First-principles data

Calculations on PbSnO2Cl2 (Pc) with rev-vdW-DF2 yield a volume of 21.1 Å³/atom. Calculations on YAlSc4In2N8 (C2/m) with PET-MAD-S 1.6 (machine-learned potential) yield a volume of 11.7 Å³/atom. Calculations on antifluorite magnesium silicide with DFT-PBEsol yield a volume of 21.1 Å³/atom. Experiment gives it a volume of 21.22 Å³/atom (diffraction). With DFT-PBE, we obtain for AgInTe2 (I-42d) a volume of 35.6 Å³/atom. Measurements on AgInTe2 (I-42d) find a volume of 33.02 Å³/atom (diffraction). With MACE-MPA-0 (machine-learned potential), we obtain for orthorhombic Au2CsGe8Rb5 (#25) a volume of 34.6 Å³/atom. Calculations on rhombohedral AlGaO6Sc2 (#146) with DFT-PBEsol yield a volume of 10.2 Å³/atom. With DFT-PBEsol, we obtain for InGaS3 (Cc) a volume of 23.8 Å³/atom. With DFT-PBE, we obtain for ScYSi2O7 (C2) a volume of 12.5 Å³/atom. Calculations on zinc-blende CuCl (F-43m) with PBE+SOC yield a volume of 19.9 Å³/atom. Experiment gives it a volume of 19.90 Å³/atom (diffraction). Calculations on rhombohedral In2NP (#160) with DFT-PBEsol yield a volume of 20.2 Å³/atom. With DFT (LDA), we obtain for C54 TiSi2 (Fddd) a volume of 13.5 Å³/atom. In experiments on it, the volume is 14.14 Å³/atom (diffraction). Calculations on La2ScAlO6 (R-3) with DFT-r2SCAN yield a volume of 12.1 Å³/atom.